Simulation summary

Formula; Symmetry; System; Method; Remark; Result; experiment
Nb2Pt; I4/mcm; -; PET-MAD-S 1.6 (machine-learned potential); -; lowest zone-centre optic mode frequency (negative when imaginary) 89.10 cm⁻¹; -
AuSn2; Pnnm; +1.5% biaxial strain in the (010) plane; PET-OMat-S (machine-learned potential); "doubtful: it relaxed to a cell whose proportions differ from the given one's by over 8%; without LO-TO splitting"; highest optical phonon frequency at Γ 142 cm⁻¹; -
β-MnB; -; +2% biaxial strain in the (100) plane; PBEsol; -; mean atomic volume 8.3 Å³ per atom; unstrained MnB (Pnma): volume 8.59 Å³/atom (300 K, diffraction)
intermetallic Pd2AuAl3; P4/mmm; -; PET-OMat-S (machine-learned potential); -; lowest zone-centre optic mode frequency (negative when imaginary) 46.02 cm⁻¹; -
intermetallic ScNbSn; P4/nmm; -; PBEsol; -; calculated bandgap 0.00 eV; -
PdAl; P213; +2.25% shear strain between [110] and [001]; SCAN; -; calculated bandgap 0.00 eV; -
Zn2SeTe; P3m1; at 1 GPa; HSE06; -; lowest zone-centre optic mode frequency (negative when imaginary) 28.42 cm⁻¹; -
Ta4NbN5 (tantalum niobium nitride); P-6m2; -; PBEsol+DMFT; -; "largest paramagnetic-state d-shell local moment at long times 0.043 μB; maximum short-time (τ = 0) d-shell moment 1.572 μB; quasiparticle mass enhancement factor m*/m_b 1.024"; -